Computed values

r2SCAN+rVV10 run on monoclinic Cs2KNiO4 in P21/m finished: heat of formation = -1.23 eV atom⁻¹
r²SCAN run on orthorhombic Li2VCl4 in Imma finished: heat of formation = -1.92 eV atom⁻¹
HSE run on orthorhombic metaboric acid (HBO2) in Cmc21 finished: calculated bandgap = 9.67 eV
r2SCAN+rVV10 run on cubic strontium indium oxide (SrIn2O4) in Fd-3m finished: mean atomic volume = 15.0 Å³/atom; vs experimental value: SrIn2O4 (Pnma): volume 13.10 Å³/atom (diffraction)
r²SCAN run on Cs3Pd3Tl4 in P3m1 finished: mean atomic volume = 47.5 Å³/atom
r²SCAN run on CePtAl4Ge2 in R-3m finished: maximum atomic magnetic moment μ_max = 1.01 μ_B, J_s = 0.00 T, absolute spin polarisation at the Fermi level = 0.0 %, lowest energy among non-FM spin configurations, referenced to FM = -16 meV per magnetic atom
GGA-PBE run on orthorhombic Li2MnS2 in Ibam finished: maximum atomic magnetic moment μ_max = 3.40 μ_B, J_s = 0.00 T, lowest energy among non-FM spin configurations, referenced to FM = -455 meV per magnetic atom
GGA-PBE run on UMnC2 in Pnma finished: ρ = 11.57 g cm⁻³, energy above the convex hull of competing phases = 86 meV atom⁻¹, cohesive energy E_c = 6.61 eV atom⁻¹, Fermi-level density of states = 1.01 per eV per atom
r2SCAN+rVV10 run on orthorhombic Rb2TeSe2 in Cmc21 finished: mean atomic volume = 34.5 Å³/atom
r2SCAN+U run on trigonal Cs2Ni2As2O3(AsO4)2 in P3 finished: ρ = 4.36 g cm⁻³, energy above the convex hull of competing phases = 29 meV atom⁻¹
r2SCAN+rVV10 run on LiVTe2 in C2/m finished: mean atomic volume = 23.0 Å³/atom
r²SCAN run on monoclinic barium diamide (Ba(NH2)2) in C2/m finished: ρ = 3.05 g cm⁻³, cohesive energy E_c = 3.59 eV atom⁻¹; vs experimental value: Ba(NH2)2 (Cc): density 3.38 g/cm³ (pycnometry)
r2SCAN+rVV10 run on rhombohedral VMnNi2Sb2 in R3m finished: maximum atomic magnetic moment μ_max = 3.93 μ_B, J_s = 0.70 T, absolute spin polarisation at the Fermi level = 98 %, lowest energy among non-FM spin configurations, referenced to FM = 60 meV per magnetic atom
GGA-PBE run on LaAgSi in I41md finished: net magnetic moment μ = 0.00 Bohr magnetons per atom
GGA-PBE run on orthorhombic V4MoBC4 in Cmcm, NM calculation finished: ρ = 6.38 g cm⁻³, cohesive energy E_c = 7.01 eV atom⁻¹, Fermi-level density of states = 0.51 per eV per atom
r²SCAN run on tetragonal NaCrFeP2 in P4/nmm finished: heat of formation = -0.43 eV atom⁻¹
HSE run on rhombohedral NaUN2 in R-3m finished: heat of formation = -1.30 eV atom⁻¹
r2SCAN+U run on hexagonal rubidium trichloromanganate in P63/mmc finished: maximum atomic magnetic moment μ_max = 4.46 μ_B, J_s = 0.00 T, lowest energy among non-FM spin configurations, referenced to FM = -33 meV per magnetic atom; vs experimental value: RbMnCl3 (phase not stated): ordered moment 4.2 μB (for Mn, 4.2 K, from (102) magnetic line, neutron diffraction)
r²SCAN run on orthorhombic LiCrSnO4 in Imma, metal: Li, role: anode finished: mean discharge potential against lithium with a lower cut-off of 0.05 V = 0.94 V, lithium storage capacity with a lower cutoff voltage of 0.05 V = 1220 mAh/g, ΔV/V_0 after Li uptake to a lower cutoff of 0.05 V = 153 %
r²SCAN run on orthorhombic V3BN in Cmcm finished: mean atomic volume = 9.8 Å³/atom
HSE06+D3 run on orthorhombic Li3AuO2 in Ibam finished: calculated bandgap = 1.90 eV
r²SCAN run on cubic HfOSe in P213 finished: heat of formation = -2.63 eV atom⁻¹
r2SCAN+rVV10 run on orthorhombic lead tetroxide (Pb3O4) in Pbam finished: ρ = 9.88 g cm⁻³, energy above the convex hull of competing phases = 20 meV atom⁻¹, cohesive energy E_c = 4.14 eV atom⁻¹; vs experimental value: Pb3O4 (minium, P42/mbc): density 9.07 g/cm³ (298 K); Pb3O4 (tetragonal, P42/mbc): cohesive energy 3.3927 eV per atom (0 K)
r2SCAN+U+rVV10 run on CrXeF6 in P21/c finished: mean atomic volume = 16.3 Å³/atom
r2SCAN+U+rVV10 run on rhombohedral Hg3VO2F6 in R-3m finished: heat of formation = -1.89 eV atom⁻¹
r2SCAN+rVV10 run on tetragonal CsTl3Te4 in P4/mcc, NM calculation finished: heat of formation = -0.47 eV atom⁻¹
r²SCAN run on monoclinic Sr3Mn2P4 in C2/m finished: net magnetic moment μ = 0.00 Bohr magnetons per atom
HSE run on Fe3O4 in Imma finished: calculated smallest direct band-gap energy E_g,dir = 0.97 eV, ρ = 5.16 g cm⁻³; vs experimental value: Fe3O4 (inverse spinel, Fd-3m): density 5.2 g/cm³
r²SCAN run on LaMn2Si2 in I4/mmm finished: net magnetic moment μ = 0.00 Bohr magnetons per atom; vs experimental value: net moment 0.688 μB/atom (give or take 0.08, the ferromagnetic component of a canted order, at 3 K, by neutron diffraction, on a powder)
r2SCAN+rVV10 run on orthorhombic PbSn3O8 in Cmmm finished: ρ = 7.68 g cm⁻³, energy above the convex hull of competing phases = 10 meV atom⁻¹, cohesive energy E_c = 4.74 eV atom⁻¹
r²SCAN run on tetragonal MgMn2N2 in I4/mmm finished: heat of formation = -0.50 eV atom⁻¹
r²SCAN run on orthorhombic BaCu5Ge3 in Cmcm finished: mean atomic volume = 17.0 Å³/atom